Q: What does GGA-PBEsol give for TiNb2WC4 (R3m) (remark: without LO-TO splitting)?
A: The ω_max(Γ) is 678 1/cm.

Task: estimate the MACE-MPA-0 (machine-learned potential) result for Ba2SrTi3O9 (Amm2) (remark: without LO-TO splitting).
Answer: ω_max(Γ) 791 1/cm

Q: What does BEEF-vdW give for ScZrRuIn (P4mm) (remark: without LO-TO splitting)?
A: The ω_max(Γ) is 253 1/cm.

Task: estimate the PET-OMat-S (machine-learned potential) result for Ni3B2 (Imma) (remark: without LO-TO splitting).
Answer: ω_max(Γ) 721 1/cm

Q: What does BLYP give for CsIF2 (P63/mmc) (remark: without LO-TO splitting)?
A: The ω_max(Γ) is 431 1/cm.

Q: What does GGA-PBEsol give for ThSeF2 (Pmmn) (remark: without LO-TO splitting)?
A: The ω_max(Γ) is 398 1/cm.

Q: What does PET-OMat-S (machine-learned potential) give for Hf2TiSi2 (C2/m) (remark: without LO-TO splitting)?
A: The ω_max(Γ) is 493 1/cm.

Q: What does GGA-PBEsol give for Cd2HgO3 (Imm2) (remark: without LO-TO splitting)?
A: The ω_max(Γ) is 447 1/cm.

Q: What does r²SCAN give for Pt7Pd2 (P-62m) (remark: without LO-TO splitting)?
A: The ω_max(Γ) is 193 1/cm.

Task: estimate the r²SCAN result for LiHfIrSn (F-43m) (remark: without LO-TO splitting).
Answer: ω_max(Γ) 382 1/cm

Q: What does PET-OMat-S (machine-learned potential) give for Fe7Mn3PdNi3 (P4mm) (remark: without LO-TO splitting)?
A: The ω_max(Γ) is 277 1/cm.

Q: What does GGA-PBEsol give for Na4IrS4 (C2/m) (remark: not the ground state; without LO-TO splitting)?
A: The ω_max(Γ) is 384 1/cm.

Q: What does PET-MAD-S 1.6 (machine-learned potential) give for CdAlH5 (Immm) (remark: without LO-TO splitting)?
A: The ω_max(Γ) is 1893 1/cm.

Task: estimate the rVV10 result for C7H8Se (P21) (at 1 GPa) (remark: without LO-TO splitting).
Answer: ω_max(Γ) 3135 1/cm

Task: estimate the GGA-PBEsol result for zinc-blende AlAs (F-43m) (-3% biaxial strain in the (001) plane) (remark: without LO-TO splitting).
Answer: ω_max(Γ) 371 1/cm
In experiments on unstrained AlAs (zinc blende, F-43m), the highest zone-centre phonon is 363 cm⁻¹ (Raman).

Q: What does HSE12s give for Pt2Pb3 (P-3m1) (remark: without LO-TO splitting)?
A: The ω_max(Γ) is 120 1/cm.

Task: estimate the PET-OMat-S (machine-learned potential) result for Li2MnAlO4 (Pmn21) (remark: without LO-TO splitting).
Answer: ω_max(Γ) 741 1/cm

Task: estimate the LDA result for Cs2SnF6 (Fm-3m) (remark: without LO-TO splitting).
Answer: ω_max(Γ) 553 1/cm

Q: What does GGA-PBEsol give for AlBN2 (R3m) (remark: without LO-TO splitting)?
A: The ω_max(Γ) is 1022 1/cm.

Task: estimate the GGA-PBEsol result for Ca3PtPd8 (R-3m) (remark: without LO-TO splitting).
Answer: ω_max(Γ) 274 1/cm

Task: estimate the SevenNet-0+D3(BJ) (machine-learned potential) result for RbLi3S2 (C2/m) (remark: without LO-TO splitting).
Answer: ω_max(Γ) 454 1/cm

Q: What does HSE06 give for Al9Y3N2 (P-3m1) (remark: without LO-TO splitting)?
A: The ω_max(Γ) is 725 1/cm.

Task: estimate the r²SCAN result for LiMgPdPb (F-43m) (remark: without LO-TO splitting).
Answer: ω_max(Γ) 315 1/cm

Task: estimate the r²SCAN result for MnFe3Ni8 (Fmmm) (remark: without LO-TO splitting).
Answer: ω_max(Γ) 334 1/cm

Task: estimate the SevenNet-l3i5 (machine-learned potential) result for RuSbP (Pmn21) (remark: without LO-TO splitting).
Answer: ω_max(Γ) 394 1/cm

Q: What does GGA-PBEsol give for In8Al (I4/mmm) (remark: without LO-TO splitting)?
A: The ω_max(Γ) is 144 1/cm.

Q: What does SevenNet-0 (machine-learned potential) give for BaCu2FeS4 (I-42m) (remark: without LO-TO splitting)?
A: The ω_max(Γ) is 319 1/cm.

Task: estimate the r²SCAN result for AuBe5-type UNi5 (remark: without LO-TO splitting).
Answer: ω_max(Γ) 407 1/cm

Task: estimate the PET-MAD-S 1.6 (machine-learned potential) result for Hg2Pb3SSe4 (R3m) (remark: without LO-TO splitting).
Answer: ω_max(Γ) 180 1/cm

Q: What does PET-MAD-S 1.6 (machine-learned potential) give for Ta4Nb3 (P6/mmm) (remark: without LO-TO splitting)?
A: The ω_max(Γ) is 304 1/cm.

Task: estimate the PET-OMat-S (machine-learned potential) result for SrCoCu4 (P-6m2) (remark: without LO-TO splitting).
Answer: ω_max(Γ) 249 1/cm

Q: What does MACE-MPA-0 (machine-learned potential) give for AgPtAu6 (I4/mmm) (remark: without LO-TO splitting)?
A: The ω_max(Γ) is 147 1/cm.